Simulation summary

When 1T-PtS2 (space group P-3m1, no. 164) is calculated with revTPSS (remark: it relaxed far from the starting structure), the calculated minimum vertical gap between the valence and conduction bands is 1.84 eV.
When KGaSnSe4 (space group I222, no. 23) (on the r2SCAN+rVV10 structure) is calculated with LC-ωPBE, the calculated minimum vertical gap between the valence and conduction bands is 7.59 eV. When KGaSnSe4 (γ, cubic, Pa-3) is measured, the band gap is 2.1 eV.
We ran r2SCAN+U on andradite (Ca3Fe2Si3O12) and found that its lattice parameter a is 12.071 Å. In experiments on it, a = 12.03 Å (andradite (garnet, S1_4)).
When chalcopyrite CuAlS2 is calculated with AM05, the single-crystal elastic constant C33 is 122 GPa, the single-crystal elastic constant C44 is 50.7 GPa and the single-crystal elastic constant C66 is 49.9 GPa.
When LuMnO3 (space group P63cm) is calculated with PBE+D3, the compression modulus is 165 GPa.
We ran HSEsol on Pb5Ge3O11 (space group P3, no. 143) and found that its atomic volume is 16.9 Å³/atom. Experiment gives Pb5Ge3O11 (P3) a volume of 16.95 Å³/atom (298 K, diffraction).
We ran DFT-HSE06 on Tb4GaSbS9 (space group Aea2, no. 41) (on the r2SCAN structure) (remark: 4f levels left out) and found that its calculated energy band gap is 3.12 eV. Experiment gives it a band gap of 2.44 eV (orthorhombic).
When rock-salt KBr (space group Fm-3m) is calculated with DFT-PBE, the highest Γ-point phonon frequency including LO-TO splitting is 151 cm-1 and the zone-centre longitudinal optic mode frequency is 151 cm-1. In experiments on it, the zone-centre LO phonon is 21 meV.
When HfAu3 (space group Pmmn, no. 59) is calculated with HSE06+D3, the E_f is -0.53 eV/atom.
We ran DFT-r2SCAN on CaFe4Sb12 skutterudite and found that its atomic volume is 22.9 Å³/atom.
We ran r2SCAN0 on tetragonal ZnF2 and found that its static ε_r is 7.1.
We ran r2SCAN0 on LuAg2 (space group I4/mmm) and found that its atomic volume is 20.2 Å³/atom.
When BaEr2CuO5 (space group Pnma, no. 62) is calculated with RPBE, the lattice parameter a is 12.264 Å, the lattice constant b is 5.713 Å and the unit-cell parameter c is 7.283 Å. In the lab, it shows a = 12.142, b = 5.646, c = 7.107 Å (diffraction, on the paper's own axes).
We ran MS2 on millerite (NiS) (space group R3m) and found that its lattice parameter a is 9.678 Å and its unit-cell parameter c is 3.159 Å. Experiment gives it a = 9.616, c = 3.152 Å (millerite, 298 K, X-ray diffraction).
When AsSeI (space group P21/c, no. 14) (on the r2SCAN+rVV10 structure) is calculated with HISS, the calculated minimum vertical gap between the valence and conduction bands is 2.39 eV.
When monoclinic KClO3 is calculated with DFT-HSE06, the calculated minimum vertical gap between the valence and conduction bands is 7.36 eV. Measurements on it find a band gap of 8.0 eV (reflection and photoemission yield spectra).
When K2EuGeSe5 (space group P21/c) is calculated with vdW-DF3-opt2, the Eu spin moment is 6.71 Bohr magnetons.
We ran DFT-PBE on SrCd2Sb2 (space group P-3m1) and found that its E_f is -0.52 eV/atom.
We ran HSEsol on NaCl-type BaTe and found that its lattice parameter a is 6.966 Å. When it is measured, a = 6.99 Å (powder, X-ray diffraction).
When bcc Fe is calculated with rev-vdW-DF2, the lattice parameter a is 2.810 Å. Experiment gives Fe (Im-3m) a = 2.866 Å (α).
We ran HSE06+D3 on RuO2 (space group Pa-3) and found that its calculated energy band gap is 0.88 eV. In experiments on RuO2 (rutile, P42/mnm), the band gap is 0 eV (metallic, no gap).
When L10 FePt (space group P4/mmm) is calculated with DFT-PBE, the lattice parameter a is 2.729 Å and the unit-cell parameter c is 3.764 Å. In the lab, it shows a = 2.722, c = 3.7 Å (diffraction).
We ran DFT-PBE on CdCl2-type CoCl2 and found that its ε_∞ is 5.46.
We ran DFT-PBEsol on BiTaO4 (space group Pnna, no. 52) and found that its E_f is -2.28 eV/atom.
When Zr2SnC MAX phase (space group P63/mmc, no. 194) is calculated with RPBE, the rigidity modulus μ of the isotropic aggregate is 77.5 GPa, the isotropic modulus of elasticity E is 192 GPa, the isotropic Poisson ratio ν is 0.237, the single-crystal elastic constant C11 is 217 GPa, the single-crystal elastic constant C12 is 59.4 GPa and the single-crystal elastic constant C13 is 81.4 GPa. In the lab, it shows a Young's modulus of 178 GPa.
We ran revPBE+D3 on Cu2ZnSnS4 (space group I-4, no. 82) and found that its lattice parameter a is 5.364 Å and its unit-cell parameter c is 10.730 Å. When Cu2ZnSnS4 (I-4) is measured, a = 5.434, c = 10.838 Å (single crystal, off-stoichiometric, Cu/(Zn+Sn)=0.99, Zn/Sn=0.90).
When BaNd2Ti3O10 (space group P21/m, no. 11) is calculated with HSEsol (remark: it relaxed far from the starting structure), the atomic volume is 12.7 Å³/atom. When it is measured, the volume is 12.99 Å³/atom (diffraction).
We ran MACE-MPA-0 (a learned potential that was trained on PBE), at its own relaxed structure and not DFT's on Y5Sn3 (space group P63/mcm, no. 193) and found that its atomic volume is 28.6 Å³/atom. In the lab, it shows a volume of 28.03 Å³/atom (diffraction).
When MgTe2O5 (space group Pbcn, no. 60) is calculated with RPBE, the ε_∞ is 4.20.
When Tl3VS4 (space group I-43m, no. 217) is calculated with DFT (LDA), the lattice parameter a is 7.317 Å. Experimentally, it has a = 7.497 Å (cubic).
We ran DFT-PBE on ScCl3 (space group R-3, no. 148) and found that its E_f is -2.17 eV/atom. Measurements on it find a formation enthalpy of -925.1 kJ/mol (298 K).
When beta-PbF2 is calculated with r2SCAN-L (remark: without LO-TO splitting), the ω_max(Γ) is 244 cm-1. In the lab, PbF2 (Fm-3m) shows a highest zone-centre phonon of 257 cm⁻¹ (300 K, Raman scattering).